{"compound": "BiPbTe3", "space_group": "P21/m", "system": "on the lattice of GeBiTe3", "method": "r2SCAN+rVV10", "N(E) within ~0.2 eV of EF [states/eV per atom]": 0.463}
{"compound": "Mn8PtPdCo2", "space_group": "C2/m", "method": "HSE06 hybrid DFT", "remark": "doubtful: the cell isn't fully relaxed", "calculated E_gap [eV]": 0.00}
{"compound": "MoB", "space_group": "I41/amd", "system": "+2% uniaxial strain along [001]", "method": "HSEsol", "calculated E_gap [eV]": 0.00, "observed": "unstrained MoB (α, I41/amd): band gap = 0 eV (metallic, no gap)"}
{"compound": "alpha-KrF2", "system": "at 2 GPa", "method": "rVV10", "effective mass of electrons [m₀]": 0.88}
{"compound": "Zr6FeGaSn", "space_group": "P-6", "system": "-1% biaxial strain in the (0001) plane", "method": "PET-OMAD-S (machine-learned potential)", "atomic volume [Å³/atom]": 19.8}
{"compound": "CoHfGe", "space_group": "Pnma", "method": "DFT (PBEsol)", "remark": "doubtful: the average over energy may be far from the value at the Fermi level itself, and can even change the other way", "N(E) within ~0.4 eV of EF [states/eV per atom]": 0.695}
{"compound": "SrPbPBr", "space_group": "R3m", "system": "+1.5% uniaxial strain along [1-100]", "method": "mBEEF", "harmonic average of the effective mass of holes over crystal directions [m₀]": 0.963}
{"compound": "Ga4BaO7", "space_group": "Pmn21", "method": "r2SCAN meta-GGA", "atomic volume [Å³/atom]": 14.3}
{"compound": "Pd", "method": "GFN1-xTB (tight binding)", "polycrystalline P-wave velocity [km/s]": 3.793, "polycrystalline transverse sound velocity [km/s]": 0.871, "Debye temperature from elastic constants [K]": 118.0, "observed": "longitudinal speed of sound = 4540 m/s (fcc, 293 K), transverse speed of sound = 1900 m/s (fcc), Debye temperature = 273 K (bulk value, not surface)"}
{"compound": "NaCs2P", "space_group": "P63/mmc", "system": "on the lattice of Rb2NaP", "method": "SevenNet-0 (machine-learned potential)", "C44 [GPa]": 11.66, "polycrystalline Poisson's ratio ν (Hill average)": 0.366, "polycrystalline P-wave velocity [km/s]": 2.798, "polycrystalline transverse sound velocity [km/s]": 1.288, "Debye temperature from elastic constants [K]": 132.2}
{"compound": "Mg2SbN3", "space_group": "C2/c", "method": "HSE06 hybrid DFT", "calculated E_gap [eV]": 2.71}
{"compound": "Al2InLaO6", "space_group": "R32", "method": "DFT (PBEsol)", "atomic volume [Å³/atom]": 10.4}
{"compound": "LaRuN2", "space_group": "P3121", "method": "DFT (PBEsol)", "N(E) within ~0.4 eV of EF [states/eV per atom]": 0.611}
{"compound": "SiO2", "space_group": "C2/m", "method": "DFT (PBEsol)", "harmonic average of the effective mass of holes over crystal directions [m₀]": 1.873, "Hill shear modulus [GPa]": 152.7, "polycrystalline Young's modulus (Hill) [GPa]": 377.6, "polycrystalline Poisson's ratio ν (Hill average)": 0.237, "polycrystalline P-wave velocity [km/s]": 10.47, "observed": "SiO2 (amorphous): Poisson's ratio = 0.17, longitudinal speed of sound = 5.96 km/s (typical value for silica optical fibre); SiO2 (amorphous, fused silica): Young's modulus = 72.4 GPa (298 K); SiO2 (amorphous, glass): shear modulus = 31 GPa"}
{"compound": "InFeRuTa", "space_group": "F-43m", "system": "on the lattice of TaRuFeAl", "method": "r2SCAN meta-GGA", "bulk elastic modulus [GPa]": 344}
{"compound": "Pt2Al3", "space_group": "P-3m1", "system": "-1.2% uniaxial strain along [0001]", "method": "DFT (PBEsol)", "remark": "without LO-TO splitting", "highest-frequency Γ mode without LO–TO splitting [cm-1]": 371}
{"compound": "N", "space_group": "Immm", "system": "at 1.5 GPa", "method": "r2SCANh", "calculated smallest direct gap [eV]": 8.918, "median of the optical transition energies [eV]": 12.98, "observed": "N2 (Pa-3): optical gap = 8.5 eV (film, 6 K, VUV absorption)"}
{"compound": "Be2Hf", "space_group": "P6/mmm", "system": "+2.25% uniaxial strain along [11-20]", "method": "r2SCAN meta-GGA", "atomic volume [Å³/atom]": 13.2}
{"compound": "Zn2Pb2SSe3", "space_group": "R3m", "method": "HSE06 hybrid DFT", "calculated E_gap [eV]": 1.08}
{"compound": "RuCu5", "space_group": "Cmmm", "system": "at 5 GPa", "method": "SevenNet-l3i5 (machine-learned potential)", "bulk elastic modulus [GPa]": 191}
{"compound": "Pd6MnNiS8", "space_group": "P2/m", "method": "optB88-vdW", "total magnetic moment per atom [μB/atom]": 0.23}
{"compound": "WMoNb2V4S16", "space_group": "Amm2", "method": "r2SCAN+rVV10", "N(E) within ~0.4 eV of EF [states/eV per atom]": 0.304, "DOS spin polarization near EF [%]": -13.92, "largest on-site spin moment [μ_B]": 1.002}
{"compound": "TiCo2Mo", "space_group": "I-4m2", "system": "at 10 GPa", "method": "r2SCAN meta-GGA", "atomic volume [Å³/atom]": 12.3}
{"compound": "Pr2S2Te", "space_group": "I4/mmm", "method": "DFT (PBEsol)", "largest on-site spin moment [μ_B]": 1.936}